Task: estimate the MACE-MPA-0 (machine-learned potential) result for FePtCu2 in I-4m2.
Answer: lowest ω$_{opt}$(Γ) (< 0 if imaginary) 119.6 cm^-1

Q: What does DFT-PBEsol give for CaScSb$_2$ in I4/mmm?
A: The lowest ω$_{opt}$(Γ) (< 0 if imaginary) is -55.25 cm^-1.

Task: estimate the PBEsol+SOC result for KU2S6 in Immm (remark: doubtful).
Answer: DOS within ~0.2 eV of E$_F$ 1.144 states/eV per atom, highest spin magnetic moment among all atomic sites 1.168 μB and magnitude of the largest atomic orbital magnetic moment 1.343 μB

Experimentally, Cu2CdSnSe4 (I-42m) has a volume of 24.26 Å³/atom (diffraction).
Task: estimate the vdW-DF result for stannite Cu$_2$CdSnSe$_4$ in I-42m.
Answer: average volume per atom 27.8 Å3/atom

Task: estimate the SCAN+rVV10 result for FeRh4AgGa2 in P4/mmm (remark: doubtful: it includes the strain energy of another functional's geometry).
Answer: formation energy per atom -0.39 eV atom⁻¹

Task: estimate the MACE-MPA-0 (machine-learned potential) result for YSc$_3$InN$_5$ in Imm2.
Answer: bulk modulus B 177 GPa

Q: What does DFT (LDA) give for TiMo$_4$Cu in F-43m?
A: The DOS within ~0.2 eV of E$_F$ is 1.218 states/eV per atom.

Task: estimate the r2SCAN+D3(BJ) result for ZrSeTe in P3m1.
Answer: DOS within ~0.4 eV of E$_F$ 0.177 states/eV per atom and total energy with respect to the P21/m-ordered phase -6.355 meV/atom

Task: estimate the GW (G0W0 from PBE) result for W$_2$CrSe$_4$Te$_2$ in P3m1.
Answer: calculated lowest direct bandgap 0.778 eV

Task: estimate the hybrid DFT (HSE06) result for CoSnO$_3$ in R-3 (-1% [0001] uniaxial strain).
Answer: a 5.305 angstrom, lattice parameter c 13.95 angstrom, ρ 6.612 g/cm³, average nearest-neighbor distance ⟨d$_{NN}$⟩ 2.035 angstrom, shortest Co nearest-neighbour distance 2.057 angstrom and maximum first-shell bond length around cobalt 2.236 angstrom

Task: estimate the MACE-MPA-0 (machine-learned potential) result for ScInPbCl$_6$ in P312 (+0.5% [0001] uniaxial strain).
Answer: E(ε) − E(0) 0.026 meV/atom and σ$_{uniaxial}$ (tensile > 0) 0.048 GPa

Q: What does DFT-PBEsol give for orthorhombic Sb$_2$O$_3$ in Pccn (-2.25% [001] uniaxial strain)?
A: The ⟨ε$_⊥$⟩ is 0.440 %.

Q: What does rSCAN give for TiRh$_2$Ga in Fm-3m?
A: The average volume per atom is 14.1 Å3/atom.

Task: estimate the optB88-vdW result for Rh3Sn4 in R-3m.
Answer: formation energy per atom -0.25 eV atom⁻¹

In experiments on unstrained GaSb (ZnS type, F-43m), the band gap is 0.7 eV (298 K).
Q: What does DFT (r2SCAN) give for cubic GaSb ((001) in-plane biaxial strain of -2.4%, no out-of-plane cell relaxation) (remark: doubtful)?
A: The calculated lowest direct bandgap is 0.710 eV.

In experiments on RbCl (Fm-3m), the volume is 35.60 Å³/atom (diffraction).
Task: estimate the DFT (r2SCAN) result for B1 RbCl.
Answer: average volume per atom 36.2 Å3/atom